GFN1-xTB (tight binding) gives In6SbAs2P3 [No. 157] (remark: without LO-TO splitting) a highest-frequency Γ mode without LO–TO splitting of 327 cm^-1.
DFT-PBEsol predicts that Bi2FeAlO6 [No. 146] (-1% uniaxial strain along [0001]) (remark: not the ground state) has a maximum spin magnetic moment on a single atom of 3.950 μ_B, an E(ε) − E(0) of 0.687 meV per atom and a uniaxial stress (+ tensile, − compressive) of -1.572 GPa.
PBE+D3(BJ) predicts that Bi2SSeTe [No. 160] has an enthalpy of formation of -0.33 eV atom⁻¹.
DFT-PBE gives W3Mo4 [No. 69] (-0.8% biaxial strain in the (001) plane) a N(E) within ~0.2 eV of EF of 0.569 states/eV per atom, an E(ε) − E(0) of 3.252 meV per atom and an average in-plane stress (tensile positive) of -3.944 GPa.
PBEsol+D3(BJ) predicts that HgCd2SeTe2 [No. 119] has a lowest q = 0 optical phonon frequency ν_opt (minus sign if imaginary) of 21.41 cm^-1.
DFT-PBEsol gives TaNbC2 [No. 51] a compression modulus of 327 GPa.
DFT-PBEsol predicts that TiTaSi2 [No. 6] (remark: doubtful: it includes the strain energy of another functional's geometry) has an enthalpy of formation of -0.46 eV atom⁻¹.
PET-OMat-S (machine-learned potential) gives InGaNSb [P3m1] an atomic volume of 21.2 A^3/atom.
DFT-PBE predicts that LaB2C2 [No. 127] (+1% biaxial strain in the (001) plane) has an a-axis length of 5.456 Å, a cell parameter along the c axis of 3.965 Å, a ρ of 5.194 g/cm3, a mean nearest-neighbour distance of 1.812 Å, a shortest La–neighbor distance in the first coordination shell of 2.851 Å and a longest La bond length in the first coordination shell of 2.897 Å. In the lab, unstrained LaB2C2 (P4/mbm) shows a = 5.402, c = 3.959 Å (diffraction).
GFN1-xTB (tight binding) gives GeSi9 [I-4m2] a hole effective mass (harmonic mean over directions) of 0.283 m0, a G_Hill of 45.20 GPa, a Young's modulus (Voigt–Reuss–Hill average) of 114.8 GPa, a C11 of 150.6 GPa and a C12 of 38.20 GPa.
PBE+rVV10L predicts that MgLa2O4 [I4/mmm] (+2.4% uniaxial strain along [110]) has a computed lowest direct band-gap energy E_dir of 2.506 eV.
DFT-r2SCAN gives Cd4Se3S [No. 215] an a-axis length of 6.074 Å, a ρ of 5.325 g/cm3 and a mean nearest-neighbour distance of 2.599 Å.
PET-OMat-S (machine-learned potential) predicts that BaMoP2O8 [No. 12] (+2% biaxial strain in the (001) plane) has an E(ε) − E(0) of 4.700 meV per atom and an average in-plane stress (tensile positive) of 2.463 GPa.
DFT-PBE predicts that Pt2In3 [No. 164] has a N(E) within ~0.2 eV of EF of 0.249 states/eV per atom, a free-carrier plasma energy averaged over all directions of 5.101 eV, a free-carrier plasma energy in the ab plane of 5.542 eV, an intraband plasma energy for polarisation parallel to the c axis of 4.078 eV, an orientation-averaged ρλ product of 18.52 10⁻¹⁶ Ω m² and an in-plane ρλ product of 15.99 10⁻¹⁶ Ω m².
DFT (LDA) gives a free-standing 2D crystal of HfSSe an a-axis length of 3.620 Å, a cell parameter along the b axis of 18.80 Å, a mean nearest-neighbour distance of 2.546 Å and a thickness excluding van der Waals radii of 3.173 Å.
DFT-PBEsol gives HfZrO4 [No. 88] a computed Eg of 4.30 eV.
DFT-PBEsol predicts that a free-standing 2D crystal of Ge2SSe (+2.4% biaxial strain in its plane) has a hole effective mass (harmonic mean over directions) of 0.508 m0.
HSE06@PBE predicts that K4NaCl5 [No. 12] (+2% biaxial strain in the (001) plane) has a computed Eg of 6.16 eV.
DFT-PBEsol gives Pb2TiNbO6 [P4/mmm] a lowest q = 0 optical phonon frequency ν_opt (minus sign if imaginary) of 39.15 cm^-1.
PET-OMAD-S+D3(BJ) (machine-learned potential) predicts that BiSbSe2Te [No. 160] (+2% uniaxial strain along [1-100]) has an atomic volume of 27.3 A^3/atom.
HSE06@PBE gives NaBiSe2 [No. 166] a computed Eg of 1.64 eV.
DFT-PBEsol predicts that NiAs-type MoN [No. 194] (+0.5% uniaxial strain along [0001]) has a N(E) within ~0.2 eV of EF of 0.799 states/eV per atom, a mean magnitude of the group velocity on the Fermi surface of 3.655 10⁵ m/s, an E(ε) − E(0) of 0.283 meV per atom and a uniaxial stress (+ tensile, − compressive) of 2.143 GPa.
DFT-PBE gives Ba2ZrTiO6 [No. 225] (at 10 GPa) an a-axis length of 8.088 Å, a ρ of 6.399 g/cm3, a mean nearest-neighbour distance of 2.155 Å, a shortest Zr–neighbor distance in the first coordination shell of 2.080 Å, a longest Zr bond length in the first coordination shell of 2.080 Å and a ΔV/V of -5.484 %.
MACE-MPA-0 (machine-learned potential) gives Ti5Mo2C3N4 [No. 8] a compression modulus of 299 GPa.